Simulation summary

* (110)-oriented TlMg2Ba surface [Fm-3m, cubic], 5.4 Å thick: DFT-r2SCAN work function 2.29 eV
* TlGaTe2 [I4/mcm]: GW (G0W0 from PBE) calculated band gap 1.10 eV [lab value: band gap = 0.84 eV (thermal gap from electrical transport)]